Q: What does HSE06 hybrid DFT give for SbSiI7 in P-3, No. 147?
A: The calculated min. direct gap is 2.89 eV.

Q: What does HSE06 hybrid DFT give for KAsSe2 in Cc?
A: The calculated min. direct gap is 2.53 eV.

Task: estimate the HSE06 hybrid DFT result for HfYCsO4 in P-1, No. 2.
Answer: calculated min. direct gap 5.45 eV

Task: estimate the HSE06 hybrid DFT result for U2CoO6 in P321, No. 150.
Answer: calculated min. direct gap 3.62 eV and density 8.72 g/cm^3

Q: What does HSE06 hybrid DFT give for Al3Lu5O12 in Ia-3d, No. 230?
A: The calculated min. direct gap is 5.71 eV and the density is 7.94 g/cm^3.

Task: estimate the HSE06 hybrid DFT result for K2HfF6 in Cmcm.
Answer: calculated min. direct gap 9.19 eV

Task: estimate the HSEsol result for Hg2GeSe4 in I-42m, No. 121.
Answer: calculated min. direct gap 1.36 eV, density 6.80 g/cm^3 and energy above the convex hull of competing phases 10 meV atom⁻¹
As measured, Hg2GeSe4 (I-4) has a band gap of 1.17 eV (powder, UV-vis diffuse reflectance). As measured, Hg2GeSe4 (low-temperature tetragonal, I-4) has a density of 7.223 g/cm³ (298 K, calculated from lattice parameters, X-ray).

Task: estimate the HSE06 hybrid DFT result for LuGaO3 in R-3.
Answer: calculated min. direct gap 5.75 eV and density 8.41 g/cm^3
In the lab, LuGaO3 (phase not stated) shows a density of 8.8 g/cm³.

Task: estimate the r2SCAN+rVV10 result for Zr2CO2 in R-3m.
Answer: calculated min. direct gap 2.13 eV

Q: What does HSE06 hybrid DFT give for BNO4 in P3_121, No. 152?
A: The calculated min. direct gap is 8.19 eV, the density is 3.29 g/cm^3 and the energy above the convex hull of competing phases is 532 meV atom⁻¹.

Task: estimate the HSE06+D3 result for WOsLiO6 in Pbcn, No. 60.
Answer: calculated min. direct gap 1.83 eV and density 8.33 g/cm^3

Q: What does HSE06 hybrid DFT give for InLuCs2Cl6 in R-3, No. 148?
A: The calculated min. direct gap is 4.21 eV.

Q: What does r2SCAN+rVV10 give for BiBaO2Br in I4_1/amd, No. 141?
A: The calculated min. direct gap is 3.48 eV.

Task: estimate the HSE06 hybrid DFT result for Cs4PbSn3 in Cc.
Answer: calculated min. direct gap 1.47 eV

Q: What does DFT (PBE) give for FeVO4 (ferric vanadate) in F-43m, No. 216?
A: The calculated min. direct gap is 1.52 eV.
When FeVO4 (phase I, P-1) is measured, the band gap is 2.1 eV.

Task: estimate the HSE06 hybrid DFT result for antifluorite Rb2S in Fm-3m.
Answer: calculated min. direct gap 3.27 eV, density 2.86 g/cm^3 and energy above the convex hull of competing phases -420 meV atom⁻¹
Measurements on Rb2S (Fm-3m) find a density of 2.91 g/cm³ (293 K).

Task: estimate the HSE06 hybrid DFT result for LiHCO3 (lithium bicarbonate) in Cc, No. 9.
Answer: calculated min. direct gap 7.47 eV and density 1.91 g/cm^3

Task: estimate the HSE06 hybrid DFT result for AuBi2O2I3 in P4/nmm, No. 129.
Answer: calculated min. direct gap 1.13 eV

Task: estimate the HSE06 hybrid DFT result for vacancy-ordered double perovskite cesium hexabromopalladate(IV) in Fm-3m, No. 225.
Answer: calculated min. direct gap 1.66 eV

Task: estimate the HSE06 hybrid DFT result for Cs2CuAlF6 in P4/mmm.
Answer: calculated min. direct gap 4.59 eV

Q: What does r2SCAN+U give for V2O5 in R3?
A: The calculated min. direct gap is 3.47 eV.
As measured, V2O5 (Pmmn) has a smallest direct gap of 2.3 eV (powder, diffuse reflectance).

Q: What does r2SCAN meta-GGA give for CrK2S2 in Ibam, No. 72?
A: The calculated min. direct gap is 0.84 eV.

Task: estimate the HSE06 hybrid DFT result for LiSiON in Pna21.
Answer: calculated min. direct gap 6.13 eV

Task: estimate the r2SCAN meta-GGA result for Ti2Co2Ba4O11 in I4/mmm, No. 139.
Answer: calculated min. direct gap 0.59 eV

Task: estimate the r2SCAN+U result for RbFePdF6 in Pnma.
Answer: calculated min. direct gap 1.58 eV

Task: estimate the HSE06 hybrid DFT result for TiLaLiO4 in Ama2, No. 40.
Answer: calculated min. direct gap 6.03 eV

Task: estimate the r2SCAN+U result for CoCsO2 in Fdd2, No. 43.
Answer: calculated min. direct gap 1.63 eV

Q: What does HSE06 hybrid DFT give for BiGaTeO6 in P312?
A: The calculated min. direct gap is 3.75 eV.
Measurements on BiGaTeO6 (P312) find a band gap of 3.49 eV (298 K, UV-vis diffuse reflectance).

Task: estimate the HSE06 hybrid DFT result for AgCaF4 in I4/mcm, No. 140.
Answer: calculated min. direct gap 3.22 eV

Task: estimate the HSE06 hybrid DFT result for LaRhO3 in Pnma.
Answer: calculated min. direct gap 2.16 eV
In experiments on it, the band gap is 1.35 eV.

Task: estimate the HSE06 hybrid DFT result for PbCaBa in Pnma, No. 62.
Answer: calculated min. direct gap 0.66 eV

Task: estimate the r2SCAN+rVV10 result for AuLaO in Pnma, No. 62.
Answer: calculated min. direct gap 0.72 eV